DFT results

We ran HSE06 hybrid DFT on trigonal ordered Si₀.₅Ge₀.₅ (P3m1) (1.5 GPa) and found that its computed smallest direct gap is 1.394 eV.

When triclinic In₃GaAl₂P₂As₄ (P1) is calculated with DFT-LDA, the volume is 23.9 Å³ per atom.

When cubic MnIrCoGe (F4̄3m) is calculated with r2SCAN meta-GGA, the formation energy is -0.36 eV per atom.

When YInO3 (Pnma) is calculated with HSE06 hybrid DFT, the volume is 12.9 Å³ per atom. In the lab, YInO3 (P63cm) shows a volume of 13.86 Å³/atom (diffraction).

When ZnTe (F-43m) (+1% uniaxial strain along [111]) is calculated with r2SCAN meta-GGA, the lowest optical phonon at the zone centre (negative if imaginary) is 172.7 cm⁻¹, the mean lattice thermal conductivity at 300 K is 18.04 W/(m K), the lattice thermal conductivity across the c axis at 300 K is 18.20 W/(m K), the lattice thermal conductivity along the c axis at 300 K is 17.73 W/(m K) and the mean lattice thermal conductivity at 300 K with a single isotope of each element is 18.78 W/(m K). In the lab, unstrained ZnTe (F-43m) shows a thermal conductivity of 13.21 W/(m K) (295 K, photopyroelectric diffusivity and effusivity), a thermal conductivity of 0.18 W/(cm K) (300 K, lattice part) and a thermal conductivity of 18 W/(m K) (300 K).

When ScCo3B (Pm-3m) is calculated with MACE-MPA-0 (machine-learned potential), the formation energy is -0.37 eV per atom.

We ran GGA-PBEsol on monoclinic CsKPdI₃Cl (Pm) and found that its volume is 40.8 Å³ per atom.

We ran DFT-LDA on tetragonal CaZrCo₂ (P4/mmm) and found that its magnetic moment is 0.00 μB per atom.

We ran GGA-PBEsol on ScZr4Tl (Cmmm) and found that its formation energy is -0.14 eV per atom.

We ran HSE06 hybrid DFT on rhombohedral AgBiO₂ (R3̄m) and found that its computed band gap is 1.84 eV.

We ran WC on orthorhombic TaMo₅ (Cmmm) (15 GPa) and found that its density of states within about 0.2 eV of the Fermi level is 0.496 states/eV per atom.

We ran LAK on Pt2MgGa (P4/mmm) and found that its volume is 15.5 Å³ per atom.

We ran PET-MAD-S 1.6 (machine-learned potential) on TaWRu3 (Cmcm) and found that its bulk modulus is 219 GPa.

When monoclinic Ca₂VAsO₇ (Cm) (+1% uniaxial deformation along [100]) is calculated with r2SCAN meta-GGA, the longest distance from V to its first shell of neighbours is 1.788 Å and the mean transverse strain is -0.344 %.

When MnPtAg (I4mm) is calculated with OFR2, the volume is 15.5 Å³ per atom.

When cubic NaSrAlH₆ (F4̄3m) is calculated with rSCAN, the formation energy is -0.39 eV per atom.

We ran MACE-MPA-0 (machine-learned potential) on tetragonal Ba₂Ca₂P₂O (I4/mmm) (remark: without LO-TO splitting) and found that its highest zone-center phonon is 358 cm⁻¹.

We ran HSE06 hybrid DFT on rhombohedral CoPtF₆ (R3̄) ((101̄0) in-plane biaxial strain of -0.8%) (remark: doubtful: two programs disagree under PBEsol) and found that its computed band gap is 3.70 eV.

When W2CSi (Pmn21) is calculated with GGA-PBEsol, the volume is 12.8 Å³ per atom.

When ZnSiN2 (I-42d) (+1% biaxial strain in the (110) plane) is calculated with r2SCAN meta-GGA, the strain normal to the (110) plane is -0.589 %.

We ran PET-OMat-S (machine-learned potential) on KRuSe2 (R3m) and found that its lowest optical phonon at the zone centre (negative if imaginary) is 94.17 cm⁻¹.

When monoclinic Bi₃SbS₃Te₃ (Pm) is calculated with r2SCAN+D3(BJ), the shortest distance from Sb to its first shell of neighbours is 2.694 Å and the longest distance from Sb to its first shell of neighbours is 2.971 Å.

We ran GGA-PBEsol on orthorhombic ordered In₀.₇₅Ga₀.₂₅P₀.₅As₀.₅ (Amm2) (under +3.38% shear between [100] and [010]) (remark: doubtful: the differences between the cells may be largely numerical noise or rounding; without LO-TO splitting) and found that its highest zone-center phonon is 324 cm⁻¹.

When hexagonal SrSb (P6₃/mmc) is calculated with r2SCAN meta-GGA, the formation energy is -1.13 eV per atom.